compound  symmetry  system  functional  volume [Å³ per atom]  observed
2H-molybdenum ditelluride  P63/mmc, No. 194  -  r2SCAN+rVV10  26.3  volume = 24.96 Å³/atom (diffraction)
monoclinic Cu3 O2 Rb1  C2/m, No. 12  -  hybrid DFT (HSE06)  20.6  -
monoclinic F1 O3 Pb1 Ta1  P21/c, No. 14  -  DFT (r2SCAN)  15.0  -
cubic Ba8 O7  Fm-3m, No. 225  -  r2SCAN+rVV10  22.5  -
tetragonal Hf1 Nb14 O33  P-4m2, No. 115  -  DFT (r2SCAN)  13.1  -
orthorhombic La1 Na1 O6 Pt2  Pmn21, No. 31  -  DFT (r2SCAN)  12.1  -
V2WRe  P4/mmm  -  DFT (r2SCAN)  14.1  -
TlCu3S2  P21/c  -  DFT (r2SCAN)  18.0  -
monoclinic Bi1 Cu2 Na1 Pd1 Zn1  Cm, No. 8  -  DFT (r2SCAN)  16.6  -
cubic La3 Na1 O4  I4132, No. 214  NSP calculation  DFT (r2SCAN)  16.4  -
cubic Mg4 Pb3 Tl1  Im-3m, No. 229  -  DFT (r2SCAN)  25.3  -
tetragonal Cd1 Cs2 O4 Ti1  I-4, No. 82  -  DFT (r2SCAN)  20.3  -
La3AlTe6  Cmc21  -  DFT (r2SCAN)  36.5  -
Sc3ZnB5  P-3m1  -  DFT (r2SCAN)  11.4  -
CaInO  P4/mmm  -  DFT (r2SCAN)  18.8  -
hexagonal Hg2 Yb1  P6/mmm, No. 191  -  DFT (PBEsol)  23.4  Hg2 Yb1 (P-3m1): volume = 24.45 Å³/atom (diffraction)
orthorhombic Ir3 O8 Ti1  Immm, No. 71  -  DFT (r2SCAN)  10.6  -
cubic As1 Mn4 Te3  P-43m, No. 215  -  DFT (r2SCAN)  29.2  -
orthorhombic Fe2 Ru1 Se3 Te3  P212121, No. 19  -  r2SCAN+rVV10  18.7  -
hexagonal Dy1 In1 Pt1  P-62m, No. 189  -  DFT (r2SCAN)  21.5  volume = 21.29 Å³/atom (diffraction)
triclinic K1 Na3 O28 Si8 Ta4  P1, No. 1  -  DFT (r2SCAN)  14.4  -
triclinic O9 Zr4  P1, No. 1  -  DFT (r2SCAN)  11.2  -
CuScO2  Pna21  -  DFT (r2SCAN)  12.8  CuScO2 (P63/mmc): volume = 12.78 Å³/atom (11 K, diffraction)
CsLuZnF6  Pnma  -  PBE0  16.7  -
monoclinic Bi1 S3 Sb1  P21/m, No. 11  -  DFT (r2SCAN)  29.7  -
hexagonal Ru1 Sc6 Se2  P-62m, No. 189  -  DFT (PBEsol)  19.3  -
Ta3W  Pm-3n  -  DFT (r2SCAN)  17.8  -
triclinic N1 O5 Ta1 Ti1 V2  P1, No. 1  -  r2SCAN+U  11.0  -
triclinic Ca4 O20 Si4 Ti3 Zr1  P-1, No. 2  -  PBE0  11.8  -
trigonal K1 N12 Zr11  P-3m1, No. 164  -  DFT (r2SCAN)  12.6  -
L12 Fe3Pt  Pm-3m  -  DFT (r2SCAN)  13.1  volume = 12.97 Å³/atom (diffraction)
Cs2CdGeSe4  Pca21  -  r2SCAN+rVV10  33.0  -